compound; space group; system; method; remark; result; experimental value
Fr2BiCu3F11; Pm; -; r2SCAN+U; -; "shear modulus 16 GPa; Young's modulus 42 GPa"; -
RuV₂O₇; C2/c, monoclinic; -; r2SCAN+rVV10; -; "density 5.19 g/cm³; energy above competing phases 24 meV/atom; cohesive energy 5.75 eV/atom"; -
tetragonal beta-bismuth oxide; -; -; r2SCAN+rVV10; -; "density 9.25 g/cm³; cohesive energy 4.06 eV/atom"; "density 9.17 g/cm³ (β, metastable phase); Bi2O3 (monoclinic, P21/c): cohesive energy 3.573 eV per atom (0 K)"
YTi₂O₅; C2/c, monoclinic; -; r2SCAN+U; -; formation energy -3.42 eV per atom; -
Sb₂Po; P3̄m1, trigonal; -; HSE06 with spin-orbit coupling; -; calculated band gap 0.00 eV; -
CoGeS₄; P1, triclinic; -; r2SCAN+rVV10; the magnetic order is undecided; net magnetic moment 0.07 μB per atom; -
GdSc4Fe5; P4/m; -; DFT (r2SCAN); -; "largest atomic moment 7.52 μB; magnetisation 0.03 T; size of the spin polarisation at Fermi level 47 %; lead of parallel spins over the best other order -74 meV per magnetic atom"; -
Gd₂Ni₂O₅; Cmcm, orthorhombic; -; r2SCAN+U; -; "magnetisation 0.00 T; lead of parallel spins over the best other order -11 meV per magnetic atom"; -
Ni5SiB2; I4/mcm; -; DFT (r2SCAN); -; bulk modulus 230 GPa; -
BaCu₂O₃; Fdd2, orthorhombic; -; DFT (r2SCAN); -; "density 5.61 g/cm³; cohesive energy 4.44 eV/atom"; -
Sb2Te3; R-3m; start: HSE06; G0W0@HSE06 with spin-orbit coupling; -; "margin of the class by G0W0 0.25 eV; inversion energy by G0W0 (negative if inverted) -0.25 eV"; -
VFe₂Ir; F4̄3m, cubic; -; DFT (r2SCAN); -; formation energy -0.24 eV per atom; -
Ca₂Ru₃O₈; C2/m, monoclinic; -; DFT (r2SCAN); -; "largest atomic moment 1.18 μB; magnetisation 0.00 T; lead of parallel spins over the best other order -54 meV per magnetic atom"; -
lanthanum yttrium oxide; R3̄, rhombohedral; -; DFT (r2SCAN); -; "density 5.71 g/cm³; energy above competing phases 58 meV/atom; cohesive energy 7.03 eV/atom"; -
ceria (CeO₂); -; -; DFT (r2SCAN); -; "shear modulus 78 GPa; Young's modulus 207 GPa"; shear modulus 82.7 GPa (cubic fluorite, ceramic, ultrasonic shear sound speed and XRD density), Young's modulus 215 GPa (polycrystal, nanoindentation)
Na₃TbHfO₅; Fddd, orthorhombic; -; DFT (r2SCAN); 4f levels left out; calculated least direct gap 5.06 eV; -
indium vanadate-V; -; -; DFT (r2SCAN); -; net magnetic moment 0.00 μB per atom; -
LaScC₂; P2₁/m, monoclinic; -; r2SCAN+rVV10; the magnetic order is undecided; net magnetic moment 0.09 μB per atom; -
MnTaO₄; I4₁md, tetragonal; -; r2SCAN+U; -; "shear modulus 88 GPa; Young's modulus 229 GPa"; -
Cs₂KScF₆; Fm3̄m, cubic; -; DFT (r2SCAN); -; "density 3.99 g/cm³; energy above competing phases -42 meV/atom; cohesive energy 4.75 eV/atom"; -
BaMn₂Cu₃GeAs₂; P4mm, tetragonal; -; DFT (r2SCAN); -; "density 6.71 g/cm³; energy above competing phases 113 meV/atom; cohesive energy 3.75 eV/atom; states at Fermi level 0.37 per eV per atom"; -
silver(II) fluoride; I2₁2₁2₁, orthorhombic; -; hybrid DFT (HSE06); -; mean altermagnetic splitting in HSE06 0.104 eV; -
InNbTe3; P3; -; r2SCAN+rVV10; -; formation energy -0.41 eV per atom; -
Sr₅P₂O₂; Pbam, orthorhombic; -; r2SCAN+rVV10; -; formation energy -2.05 eV per atom; -
YIn₃O₃; P3m1, trigonal; -; DFT (r2SCAN); -; "density 6.38 g/cm³; energy above competing phases 33 meV/atom; cohesive energy 4.85 eV/atom; states at Fermi level 0.12 per eV per atom"; -
Mg₅MnV₂O₈; Pm, monoclinic; -; r2SCAN+U; -; "shear modulus 116 GPa; Young's modulus 284 GPa"; -
CoPdBe; I4mm, tetragonal; -; DFT (r2SCAN); -; volume 11.2 Å³ per atom; -
MgCoS₂; P2₁/m, monoclinic; -; r2SCAN+rVV10; -; "density 3.71 g/cm³; energy above competing phases 87 meV/atom; cohesive energy 4.25 eV/atom; states at Fermi level 0.25 per eV per atom"; -
MnAlF₇; C222₁, orthorhombic; -; r2SCAN+U; -; "density 3.69 g/cm³; energy above competing phases 41 meV/atom"; -
In₃Te₄Br; C2, monoclinic; -; rev-vdW-DF2; -; net magnetic moment 0.00 μB per atom; -
Mn₃Co₄Ga; I4/mmm, tetragonal; -; DFT (r2SCAN); -; net magnetic moment 1.52 μB per atom; -
Mg5B4; P-3m1; -; DFT (r2SCAN); -; volume 13.7 Å³ per atom; -